Task: estimate the rSCAN result for PtAg₃ (space group P2/m).
Answer: volume 16.7 Å³ per atom

Task: estimate the DFT (r2SCAN) result for MnAuFeO₄ (space group Pnma).
Answer: largest spin moment on one atom 4.030 μB

Task: estimate the DFT-PBEsol result for T′-phase samarium cuprate.
Answer: volume 12.6 Å³ per atom

Q: What does DFT-PBE give for MgZnO₂ (space group P3m1) (+3% biaxial strain in the (0001) plane, other dimensions held)?
A: The lowest optical phonon at the zone centre (negative if imaginary) is 136.7 cm⁻¹, the mean electronic relative permittivity is 3.895 and the long-wavelength refractive index (mean over directions) is 1.974.

Q: What does DFT-PBEsol give for SnWO₅ (space group I4mm)?
A: The volume is 18.7 Å³ per atom.

Q: What does DFT-PBE give for chalcopyrite beryllium silicon nitride (-1.2% uniaxial strain along [001])?
A: The volume is 8.4 Å³ per atom.
In experiments on unstrained BeSiN2 (Pna21), the volume is 8.36 Å³/atom (diffraction).

Task: estimate the DFT-PBEsol result for Ta4NbC5 (space group P-6m2) (on the lattice of Ta4NbN5).
Answer: elastic constant C33 876.3 GPa, elastic constant C44 109.4 GPa, Poisson's ratio (Hill average) 0.310, longitudinal speed of sound in a polycrystal 6.673 km/s, transverse speed of sound in a polycrystal 3.503 km/s and elastic Debye temperature 530.4 K

Task: estimate the PW91 result for rock-salt ScN (space group Fm-3m).
Answer: volume 11.4 Å³ per atom
When it is measured, the volume is 11.39 Å³/atom (diffraction).

Q: What does DFT-PBEsol give for NiInSn (space group F-43m)?
A: The lowest optical phonon at the zone centre (negative if imaginary) is 141.4 cm⁻¹.

Q: What does rev-vdW-DF2 give for ZrSnS₃Se (space group P3m1) (+1.5% biaxial strain in the (0001) plane)?
A: The mean electron effective mass is 0.61 electron masses.

Q: What does optB86b-vdW give for CsPbCl3 (space group Amm2) (remark: doubtful: it includes the strain energy of another functional's geometry)?
A: The formation energy is -1.71 eV per atom.

Task: estimate the PET-OMat-S (machine-learned potential) result for CsCdClI₂ (space group Pmmm).
Answer: lowest optical phonon at the zone centre (negative if imaginary) 18.24 cm⁻¹

Task: estimate the DFT-PBEsol result for PdNiGe₂ (space group Pmn2₁) (+0.5% uniaxial strain along [100]).
Answer: lattice constant a 3.501 Å, lattice constant b 5.562 Å, lattice constant c 5.983 Å, density 8.848 g/cm³, mean distance to the nearest neighbour 2.407 Å and shortest distance from Ge to its first shell of neighbours 2.399 Å

Q: What does DFT-PBEsol give for kyanite (Al₂SiO₅) (at 4.5 GPa)?
A: The volume is 9.0 Å³ per atom.
In experiments on Al2SiO5 (P-1) at ambient pressure, the volume is 9.17 Å³/atom (diffraction).

Q: What does DFT-PBE give for Ta3NbWMo3 (space group Cmm2)?
A: The formation energy is -0.08 eV per atom.

Q: What does PET-OMat-S (machine-learned potential) give for Hf₂InS₃ (space group P3̄m1) (remark: without LO-TO splitting)?
A: The highest zone-center phonon frequency is 370 cm⁻¹.

Q: What does DFT-PBEsol give for CuPt-ordered GaAlAs₂ (space group R3m)?
A: The calculated band gap is 0.60 eV.

Q: What does DFT-PBE give for NaLiAl₂O₄ (space group C2/m) (remark: doubtful: it includes the strain energy of another functional's geometry)?
A: The formation energy is -2.71 eV per atom.

Q: What does GW (G0W0@PBE) give for SrZrO3 (space group P4mm) (at 6 GPa)?
A: The calculated band gap is 5.03 eV.

Task: estimate the DFT-PBE result for Mg₄CBr₄ (space group I4/mmm).
Answer: formation energy -0.72 eV per atom

Task: estimate the DFT (r2SCAN) result for KAlRu₂O₆ (space group Imm2) (+0.5% biaxial strain in the (001) plane) (remark: doubtful: the average over energy may be far from the value at the Fermi level itself, and can even change the other way).
Answer: density of states within about 0.2 eV of the Fermi level 0.580 states/eV per atom

Q: What does PBE+D3(BJ) give for WMo₂ReS₈ (space group P3m1)?
A: The net magnetic moment is 0.03 μB per atom.

Task: estimate the DFT-PBE result for A15 Ta₃Sn (+1.2% biaxial strain in the (001) plane).
Answer: volume 19.2 Å³ per atom
Measurements on unstrained Ta3Sn (Pm-3n) find a volume of 18.36 Å³/atom (diffraction).

Task: estimate the DFT-PBE result for a sheet of TiSnS4 (+3% uniaxial strain along a shortest lattice vector).
Answer: energy relative to the unstrained cell 5.992 meV/atom and uniaxial stress, positive in tension 1.825 N/m